- InGaAsSb (P3m1): HSEsol theoretical energy gap 0.36 eV
- cubic CsPbBr₃ (#221), ε_biax = -1% in the (111) plane: AM05 theoretical energy gap 1.59 eV
- PtZnSn₈ (#21): r²SCAN theoretical energy gap 0.00 eV
- Pb4SnSe5 (I4/mmm), +3% biaxial strain in the (001) plane, other dimensions held: HSE06 theoretical energy gap 0.52 eV
- SnGeSe₂ (#31), -2.25% (010) biaxial strain, out-of-plane dimension fixed: rev-vdW-DF2 (remark: doubtful: the gap is so narrow that the bands may be crossed or inverted) theoretical energy gap 0.03 eV
- AuScSe2 (I41/amd): vdW-DF-cx theoretical energy gap 0.00 eV
- AgInS₂ (#122), at the lattice parameters of AgGaS₂: r²SCAN theoretical energy gap 0.99 eV [expt.: unstrained AgInS2 (chalcopyrite, I-42d): band gap = 1.9 eV (298 K, low-temperature form)]
- Cs₂PbF₆ (#225), under 1 GPa: HSE06@PBE theoretical energy gap 5.77 eV
- Rh2O3(II)-type In₂O₃, -1.5% (100) biaxial strain, out-of-plane dimension fixed: vdW-DF-cx theoretical energy gap 0.83 eV [expt.: unstrained In2O3 (Ia-3): band gap = 2.72 eV (single crystal, indirect, optical absorption)]
- SrSe (#225), at the lattice parameters of CaSe: PBE0@PBE theoretical energy gap 3.30 eV [expt.: unstrained SrSe (NaCl type, Fm-3m): optical gap = 3.73 eV (300 K, absorption edge)]
- Sn₄SSeTe₂ (#6): HSE06@PBE theoretical energy gap 0.54 eV
- HfO₂ (#61), +2.4% (001) biaxial strain, out-of-plane dimension fixed: HSE06@PBE theoretical energy gap 5.80 eV [expt.: unstrained HfO2 (phase not stated): band gap = 5.5 eV (bulk)]
- CsO₃Cl (#160): GGA-PBE theoretical energy gap 5.39 eV
- Sc₂InGaO₆ (#146): LDA theoretical energy gap 3.22 eV
- L11 NiCu, under 1.5 GPa: GGA-PBE theoretical energy gap 0.00 eV
- WPtS₂Se₂ (#12), under 3 GPa: r²SCAN theoretical energy gap 0.00 eV
- Ga₂ScN₃ (#156), at the lattice parameters of Ga₂AlN₃: HSE06 theoretical energy gap 3.93 eV
- B2 RhAl, under 2.5 GPa: GGA-PBEsol theoretical energy gap 0.00 eV
- InAl2Sb3 (P3m1), at 3 GPa: LDA theoretical energy gap 0.83 eV
- InB₂PAs₂ (#156): HSE06 theoretical energy gap 0.52 eV
- Fe₃TlTe₃ (#176), [0001] axis strained uniaxially by +0.8%: LDA theoretical energy gap 0.00 eV
- ScPbPBr₂ (#187): LDA theoretical energy gap 0.96 eV
- SiGe (#40): GGA-PBEsol theoretical energy gap 0.35 eV [expt.: Si0.5Ge0.5 (alloy, amorphous): optical gap = 1.43 eV (film, hydrogenated a-Si,Ge:H, about 50 at.% Ge, magnetron sputtered, Tauc plot)]
- Ba₂ZrSnO₆ (#225): HSE06 theoretical energy gap 5.40 eV [expt.: BaZr0.5Sn0.5O3 (alloy, Pm-3m): band gap = 4.2 eV (UV-vis diffuse reflectance at room temperature)]